Simulation summary

Task: estimate the r2SCAN+rVV10 result for tetragonal potassium tetrabromogallate in I41/a, #88.
Answer: maximum zone-center phonon frequency without the nonanalytic correction 272 cm-1, Raman shift of the strongest line from 120 to 400 cm⁻¹ 203 cm-1, dS/dΩ of the strongest Raman line within 120–400 cm⁻¹ 262.1 10⁻⁹ per cm and steradian, combined scattering efficiency of all Raman peaks from 120 to 400 cm⁻¹ (longitudinal optical phonons omitted) 310.9 10⁻⁹ per cm and steradian and peak area of the strongest Raman mode in the 120–400 cm⁻¹ region normalized to the area of the entire spectrum 43 %

Q: What does r²SCAN give for cubic lanthanum oxyfluoride in F-43m, #216?
A: The maximum zone-center phonon frequency without the nonanalytic correction is 358 cm-1, the dS/dΩ of the strongest Raman line within 120–400 cm⁻¹ is 220.0 10⁻⁹ per cm and steradian, the combined scattering efficiency of all Raman peaks from 120 to 400 cm⁻¹ (longitudinal optical phonons omitted) is 402.0 10⁻⁹ per cm and steradian and the peak area of the strongest Raman mode in the 120–400 cm⁻¹ region normalized to the area of the entire spectrum is 55 %.

Q: What does r²SCAN give for orthorhombic LiYbAs in Pnma, #62?
A: The maximum zone-center phonon frequency without the nonanalytic correction is 384 cm-1, the wavenumber of the softest optical phonon is 56 cm-1 and the root-mean-square vibrational frequency is 222 cm-1.

Q: What does r²SCAN give for TeF4 in P212121?
A: The maximum zone-center phonon frequency without the nonanalytic correction is 673 cm-1, the Raman shift of the strongest line from 120 to 400 cm⁻¹ is 202 cm-1, the dS/dΩ of the strongest Raman line within 120–400 cm⁻¹ is 19.6 10⁻⁹ per cm and steradian, the combined scattering efficiency of all Raman peaks from 120 to 400 cm⁻¹ (longitudinal optical phonons omitted) is 80.4 10⁻⁹ per cm and steradian and the peak area of the strongest Raman mode in the 120–400 cm⁻¹ region normalized to the area of the entire spectrum is 3 %.

Task: estimate the r²SCAN result for cubic ZrB6 in Pm-3m, #221.
Answer: maximum zone-center phonon frequency without the nonanalytic correction 1415 cm-1 and wavenumber of the softest optical phonon -154 cm-1

Q: What does r²SCAN give for hexagonal KZnAs in P-6m2, #187?
A: The maximum zone-center phonon frequency without the nonanalytic correction is 243 cm-1, the position of the strongest Raman peak is 243 cm-1, the differential Raman cross-section per unit volume of the most intense peak above 50 cm⁻¹ is 6640.9 10⁻⁹ per cm and steradian, the differential Raman cross-section per unit volume summed over all non-LO lines above 50 cm⁻¹ is 7634.0 10⁻⁹ per cm and steradian and the area fraction of the strongest peak in the Raman spectrum is 87 %.

Task: estimate the r2SCAN+rVV10 result for monoclinic InAlCl6 in C2, #5.
Answer: maximum zone-center phonon frequency without the nonanalytic correction 375 cm-1, Raman shift of the strongest line from 120 to 400 cm⁻¹ 294 cm-1, dS/dΩ of the strongest Raman line within 120–400 cm⁻¹ 133.2 10⁻⁹ per cm and steradian, combined scattering efficiency of all Raman peaks from 120 to 400 cm⁻¹ (longitudinal optical phonons omitted) 340.8 10⁻⁹ per cm and steradian and peak area of the strongest Raman mode in the 120–400 cm⁻¹ region normalized to the area of the entire spectrum 37 %

Task: estimate the r²SCAN result for hexagonal NaCu3Pb5 in P6/mmm, #191.
Answer: maximum zone-center phonon frequency without the nonanalytic correction 164 cm-1, wavenumber of the softest optical phonon 20 cm-1 and frequency of Na vibrating in phase with its periodic images 76 cm-1

Task: estimate the r²SCAN result for monoclinic YTiO3Br in C2/m, #12.
Answer: maximum zone-center phonon frequency without the nonanalytic correction 754 cm-1, Raman shift of the strongest line from 120 to 400 cm⁻¹ 311 cm-1, dS/dΩ of the strongest Raman line within 120–400 cm⁻¹ 140.2 10⁻⁹ per cm and steradian, combined scattering efficiency of all Raman peaks from 120 to 400 cm⁻¹ (longitudinal optical phonons omitted) 659.1 10⁻⁹ per cm and steradian and peak area of the strongest Raman mode in the 120–400 cm⁻¹ region normalized to the area of the entire spectrum 4 %

Task: estimate the r2SCAN+rVV10 result for monoclinic yttrium chloride in C2/m, #12.
Answer: maximum zone-center phonon frequency without the nonanalytic correction 273 cm-1, Raman shift of the strongest line from 120 to 400 cm⁻¹ 256 cm-1, dS/dΩ of the strongest Raman line within 120–400 cm⁻¹ 100.5 10⁻⁹ per cm and steradian, combined scattering efficiency of all Raman peaks from 120 to 400 cm⁻¹ (longitudinal optical phonons omitted) 148.1 10⁻⁹ per cm and steradian and peak area of the strongest Raman mode in the 120–400 cm⁻¹ region normalized to the area of the entire spectrum 37 %

Task: estimate the r²SCAN result for K2Al2Sb2O7 in P-3m1.
Answer: maximum zone-center phonon frequency without the nonanalytic correction 1000 cm-1, Raman shift of the strongest line from 120 to 400 cm⁻¹ 228 cm-1, dS/dΩ of the strongest Raman line within 120–400 cm⁻¹ 34.0 10⁻⁹ per cm and steradian, combined scattering efficiency of all Raman peaks from 120 to 400 cm⁻¹ (longitudinal optical phonons omitted) 86.3 10⁻⁹ per cm and steradian and peak area of the strongest Raman mode in the 120–400 cm⁻¹ region normalized to the area of the entire spectrum 10 %

In the lab, GaN (F-43m) shows a highest zone-centre phonon of 552 cm⁻¹.
Q: What does r2SCAN+rVV10 give for 4H-GaN in P63mc?
A: The maximum zone-center phonon frequency without the nonanalytic correction is 722 cm-1, the ν (strongest IR line) is 555 cm-1, the fraction of the total IR intensity in the strongest line is 65 %, the integrated intensity of the strongest infrared band is 1163 km/mol per formula unit and the summed intensity of all IR-active modes per unit volume is 79.07 km/mol per Å³.